Simulation summary

[PBE+D3(BJ)] WMo4S10 in Cm, +2% biaxial strain in the (100) plane: maximum first-shell Mo–neighbour separation r_max = 2.416 angstrom, ε_⊥ (normal to the (100) plane) = -0.862 %
[PBE] Be2ZnCd3S6 in P1: computed band gap = 2.04 eV
[PBE] cubic Ga4 Mn1 in #229, uniaxial strain ∥ [111]: -3%: volume = 17.4 A^3/atom
[PBE] rutile-type TaO2: computed band gap = 0.00 eV [experiment: TaO2 (P42/mnm): band gap 0.3 eV (film, spectroscopic ellipsometry)]
[PBEsol] monoclinic ordered Zr0.5Hf0.5O2 in #14, uniaxial strain ∥ [001]: -1.5%: strain energy E_s = 1.540 meV atom⁻¹, σ (uniaxial, tension positive) = -2.513 GPa
[PBE] tetragonal ordered Sc0.6Ga0.4N in #139, at the lattice parameters of Sc3In2N5: mean distance to the closest neighbouring atom = 2.209 angstrom, average distance from the Ga site to its 6 nearest neighbors = 2.260 angstrom
[MACE-MPA-0 (machine-learned potential)] tetragonal Ga2 O2 Se1 in #139: min. optical phonon freq. at Γ (imag. as negative) = -122.8 1/cm
[PET-OMat-S (machine-learned potential)] hexagonal Ag1 Au4 Pd1 in #187: min. optical phonon freq. at Γ (imag. as negative) = -53.70 1/cm
[PET-OMat-S (machine-learned potential)] tetragonal Al1 C2 Ga1 Y6 in #123: modulus of rigidity (Hill average) = 64.50 GPa, Young's modulus (Voigt–Reuss–Hill average) = 151.3 GPa, single-crystal elastic constant C11 = 173.5 GPa, single-crystal elastic constant C12 = 28.71 GPa, single-crystal elastic constant C13 = 28.58 GPa, single-crystal elastic constant C33 = 174.0 GPa
[PBE+D3] In1 N1, biaxial ε_∥ = +1%, (10-10) plane: strain energy E_s = 1.854 meV atom⁻¹, average in-plane stress (tensile positive) = 2.095 GPa
[LDA] hexagonal Mo1 Se4 Ti1 in #187, uniaxial strain ∥ [0001]: -1%: strain energy E_s = 0.353 meV atom⁻¹, σ (uniaxial, tension positive) = -0.523 GPa
[PBE] orthorhombic Cu1 K2 Sb1 in #63, biaxial ε_∥ = +2%, (001) plane: electron effective mass = 0.24 m₀
[Stillinger-Weber (force field)] tetragonal ordered Hg0.5Zn0.5Te in #115, biaxial ε_∥ = +1.5%, (110) plane: volume = 31.3 A^3/atom
[MACE-MPA-0 (machine-learned potential)] LaRu3As2 in P6/mmm: single-crystal elastic constant C44 = 65.08 GPa, ν_VRH = 0.294, longitudinal sound velocity v_l (polycrystalline) = 5.237 km/s, transverse wave speed c_T in a polycrystalline solid = 2.826 km/s, Debye temperature derived from elastic moduli = 360.0 K
[LAK] ordered AlTe0.5Se0.5, 2D sheet, under an in-plane biaxial strain of +2%: computed min. direct gap = 2.164 eV
[r²SCAN] triclinic Li1 Mn1 O2 in #2, biaxial ε_∥ = -1.5%, (001) plane: computed band gap = 1.90 eV
[PBEsol] orthorhombic Ba1 O6 Pb1 Zr2 in #25, uniaxial strain ∥ [001]: +0.8%: computed band gap = 3.39 eV
[PBE] LuTaO4 in P-4m2, at 15 GPa: computed band gap = 2.02 eV
[HSE06@PBE] trigonal C4 Na4 Pd1 Pt1 in #164: computed min. direct gap = 1.386 eV
[r2SCAN+D3(BJ)] InGa2Al3N6 in P31m: volume = 11.4 A^3/atom
[PBE] tetragonal O6 Pb2 Sn1 Ti1 in #123 (remark: doubtful): electron effective mass = 0.72 m₀
[PBE] S2 Ta1, 2D sheet, under an in-plane biaxial strain of -1.5%: WF = 5.92 eV
[LDA] GaAlN2 in R3m: ΔE_f = -1.26 eV per atom
[LDA] Ga4N3Cl3, sheet, +2% uniaxial strain along a shortest lattice vector (remark: doubtful): electron affinity χ = 4.65 eV